Ga<sub>4</sub>Te<sub>2</sub>SeS (P3m1), +1.2% (0001) biaxial strain by PBE+D3(BJ) → strain energy per atom 2.094 meV per atom, half-trace of the in-plane stress tensor (compression negative) 1.042 GPa
Cd<sub>3</sub>HgSTe<sub>3</sub> (Pm) by PET-OMAD-S (machine-learned potential) → G<sub>H</sub> 13.12 GPa, isotropic Young's modulus in the Voigt–Reuss–Hill (VRH) scheme 35.75 GPa, ν<sub>H</sub> 0.363, v<sub>L</sub> (polycrystal) 3.129 km/s, transverse wave speed c<sub>T</sub> in a polycrystalline solid 1.452 km/s, Debye characteristic temperature from elastic data 153.7 K
Hf3ZrO8 (I-42m) by PET-MAD-S 1.6 (machine-learned potential) → mean atomic volume 11.2 Å³ per atom
Li<sub>6</sub>FePb<sub>2</sub> (P-62m) by MACE-MPA-0 (machine-learned potential) (remark: without LO-TO splitting) → ω<sub>max</sub>(Γ) 309 cm⁻¹
PbZnS<sub>2</sub> (P6<sub>3</sub>mc), cell parameters taken from PbZnSe<sub>2</sub> by HSE06@PBE → calculated bandgap energy 1.84 eV
α-titanium (P6<sub>3</sub>/mmc) by LDA (remark: without LO-TO splitting) → ω<sub>max</sub>(Γ) 203 cm⁻¹
Ti3AlC2 (P63/mmc), +3% uniaxial strain along [0001] by PBEsol → mean ε<sub>trans</sub> -0.431 %
GeSiSb<sub>2</sub>Cl<sub>2</sub> (Pmm2), cell parameters taken from GeSiAs<sub>2</sub>Cl<sub>2</sub> by r2SCAN+rVV10 (remark: doubtful) → electronic DOS in a window of about ±0.2 eV centered on the Fermi energy 0.402 states/eV per atom
Cs<sub>2</sub>LiScCl<sub>6</sub> (R-3m), +1.2% (10-10) biaxial strain by PET-MAD-S 1.6 (machine-learned potential) → mean atomic volume 28.2 Å³ per atom [experiment: unstrained Cs2LiScCl6 (R-3m): volume = 27.66 Å³/atom (diffraction)]
ScLuTa2O8 (Imm2) by HSE06 → calculated bandgap energy 4.67 eV
ZrVCN (P4/mmm) by PBE (remark: doubtful) → electronic DOS in a window of about ±0.2 eV centered on the Fermi energy 0.632 states/eV per atom, avg. Fermi velocity v<sub>F</sub> 4.277 10⁵ m/s
SnSiO4 (C2) by PBE+D3(BJ) → calculated lowest direct bandgap 3.175 eV
ZrO<sub>2</sub> (zirconium dioxide) (P4<sub>2</sub>/nmc), biaxially strained by -4.5% in the (100) plane, cell otherwise fixed by GW (G0W0 from PBE) → calculated bandgap energy 5.49 eV [experiment: unstrained ZrO2 (tetragonal, P42/nmc): band gap = 5.8 eV]
Ge<sub>5</sub>SiN<sub>8</sub> (I-4) by PET-OMat-S (machine-learned potential) → G<sub>H</sub> 107.4 GPa, isotropic Young's modulus in the Voigt–Reuss–Hill (VRH) scheme 271.8 GPa, elastic stiffness c11 280.7 GPa, elastic stiffness c12 151.5 GPa, elastic stiffness c13 148.8 GPa, elastic stiffness c33 280.6 GPa
PtMnO<sub>4</sub> (Cmmm) by PBE → electronic DOS in a window of about ±0.2 eV centered on the Fermi energy 0.306 states/eV per atom, spin polarization around the Fermi energy 42.59 %, maximum local spin moment 2.496 μ_B
GaScO<sub>3</sub> (R32) by PBEsol → incompressibility 200 GPa
Ca<sub>2</sub>PbTiO<sub>6</sub> (I4/m) by PBE → ΔE<sub>f</sub> -2.34 eV/atom
Al<sub>3</sub>GaSe<sub>6</sub> (R3) by PBE (remark: without LO-TO splitting) → ω<sub>max</sub>(Γ) 322 cm⁻¹
WS<sub>3</sub> (tungsten trisulphide) (P4/mbm) by vdW-DF-C09 (remark: doubtful: it includes the strain energy of another functional's geometry) → ΔE<sub>f</sub> -0.32 eV/atom
YMoSe<sub>3</sub> (P3m1) by PBE+D3(BJ) → magnetic moment per atom 0.25 μB per atom
ScTaGa<sub>2</sub> (Pmmm) by MACE-MPA-0 (machine-learned potential) (remark: without LO-TO splitting) → ω<sub>max</sub>(Γ) 217 cm⁻¹
LaCuO<sub>3</sub> (Pm-3m), Pm-3m starting model by SevenNet-l3i5 (machine-learned potential) → mean atomic volume 11.6 Å³ per atom [experiment: LaCuO3 (P4/mmm): volume = 11.59 Å³/atom (diffraction)]
CoPd (R-3m) by PET-OMat-S (machine-learned potential) → mean atomic volume 13.4 Å³ per atom
LiFeS2O8 (C2/m) by PBEsol0 → maximum local spin moment 4.280 μ_B [experiment: LiFeS2O8 (P21/c): ordered moment = 4.33 μB (for Fe, 1.85 K, neutron powder diffraction)]